Computed values

* Ba2LaTaO6 in Amm2, no. 38: PBE calculated density 6.228 g/cm³, average nearest-neighbor distance 2.163 Å, a 8.392 Å, b-axis lattice constant 6.525 Å, c 6.724 Å, mean bond length between the La site and its 6 nearest neighbours 2.393 Å
* Cs2TlScBr6 in Fm-3m: PBE calculated density 4.068 g/cm³, average nearest-neighbor distance 3.020 Å, a 11.75 Å, mean bond length between the Sc site and its 6 nearest neighbours 2.666 Å
* Ba10P5ClBr4 in R-3m, no. 166: PBEsol calculated density 4.386 g/cm³, average nearest-neighbor distance 3.224 Å, a 4.624 Å, c 115.5 Å, mean bond length between the P site and its 6 nearest neighbours 3.150 Å
* Be12Co in I4/mmm, no. 139: PBE calculated density 2.652 g/cm³, average nearest-neighbor distance 2.125 Å, a 7.153 Å, c 4.089 Å, mean bond length between the Co site and its 20 nearest neighbours 2.605 Å; vs measured: density 2.493 g/cm³ (X-ray density), a = 7.237, c = 4.249 Å (ThMn12 type)
* SbBN2 in P-6m2, no. 187: rev-vdW-DF2 calculated density 4.255 g/cm³, average nearest-neighbor distance 1.925 Å, a 3.334 Å, c 6.510 Å, mean bond length between the Sb site and its 3 nearest neighbours 1.925 Å
* YGa3 in Pm-3m, no. 221: r²SCAN calculated density 6.464 g/cm³, average nearest-neighbor distance 3.003 Å, a 4.246 Å, mean bond length between the Ga site and its 12 nearest neighbours 3.003 Å
* wurtzite SiGe in P63mc: PBE calculated density 3.822 g/cm³, average nearest-neighbor distance 2.418 Å, a 3.941 Å, c 6.505 Å, min. NN distance for Si 2.418 Å
* SbB3N4 in Pm, no. 6: rev-vdW-DF2 calculated density 4.577 g/cm³, average nearest-neighbor distance 1.562 Å, a 4.506 Å, b-axis lattice constant 2.626 Å, c 6.450 Å, angle between the a and c axes of the conventional cell 92.20 deg
* cubic CsCdCl3 in Pm-3m: PBEsol calculated density 4.125 g/cm³, average nearest-neighbor distance 2.822 Å, a 5.212 Å, mean bond length between the Cd site and its 3 nearest neighbours 2.606 Å; vs measured: a = 5.2 Å (diffraction); CsCdCl3 (P63/mmc): density 3.96 g/cm³ (single crystal, measured density)
* ilmenite-type NaBiO3: PBEsol calculated density 6.396 g/cm³, average nearest-neighbor distance 2.159 Å, a 5.613 Å, c 15.99 Å, mean bond length between the Bi site and its 6 nearest neighbours 2.135 Å; vs measured: density 6.5 g/cm³ (given as relative density), a = 5.567, c = 15.989 Å (neutron powder diffraction)
* ordered PtS0.75Se1.25 in P3m1, no. 156, P3m1 order with 12% unlike pairs: r2SCAN+D3(BJ) calculated density 8.720 g/cm³, average nearest-neighbor distance 2.463 Å, a 3.657 Å, c 20.90 Å
* Ag2AlInTe4 in I-4, no. 82: r²SCAN calculated density 5.573 g/cm³, average nearest-neighbor distance 2.699 Å, a 6.441 Å, c 12.47 Å, mean bond length between the Ag site and its 4 nearest neighbours 2.796 Å
* SrC2N2Se2 in C2/c, no. 15: PBEsol calculated density 3.507 g/cm³, average nearest-neighbor distance 1.567 Å, a 10.41 Å, b-axis lattice constant 6.676 Å, c 8.114 Å, angle between the a and c axes of the conventional cell 90.23 deg
* ordered Ge0.75Si0.25O2 in C2/m, no. 12: PBE calculated density 5.565 g/cm³, average nearest-neighbor distance 1.842 Å, a 8.824 Å, b-axis lattice constant 5.712 Å, c 4.428 Å, angle between the a and c axes of the conventional cell 90.22 deg
* BaCaLuAsO6 in P4/nmm, no. 129: PBE calculated density 6.627 g/cm³, average nearest-neighbor distance 2.077 Å, a 5.703 Å, c 8.062 Å
* gamma′-Fe3PdN: PBE calculated density 8.325 g/cm³, average nearest-neighbor distance 2.089 Å, a 3.858 Å, mean bond length between the Pd site and its 12 nearest neighbours 2.728 Å; vs measured: a = 3.866 Å (perovskite-like, M on 1a corner site)